Computed values

FeB-type LaSi / HSEsol / mean atomic volume 25 Å3/atom; vs experiment: volume 25.16 Å³/atom (diffraction)
B2 ZrRu (Pm-3m) / AM05 / mean atomic volume 17 Å3/atom; vs experiment: volume 17.16 Å³/atom (diffraction)
reedmergnerite (NaSi₃BO₈) / HSE06+D3 / mean atomic volume 11 Å3/atom; vs experiment: volume 11.30 Å³/atom (diffraction)
orthorhombic WBi₂O₆ (Pca2₁, no. 29) / rVV10 / mean atomic volume 14 Å3/atom; vs experiment: volume 13.55 Å³/atom (diffraction)
spinel Cr₂CdS₄ (Fd-3m, no. 227) / BEEF-vdW / mean atomic volume 20 Å3/atom; vs experiment: volume 19.05 Å³/atom (diffraction)
γ′-Ni3Al (Pm-3m) / HSEsol / mean atomic volume 11 Å3/atom
Co₂Sr₂O₅ (Ima2, no. 46) / rVV10 / mean atomic volume 13 Å3/atom; vs experiment: volume 13.36 Å³/atom (diffraction)
L21 InMnNi₂ / DFT-HSE06 / mean atomic volume 14 Å3/atom; vs experiment: volume 13.96 Å³/atom (diffraction)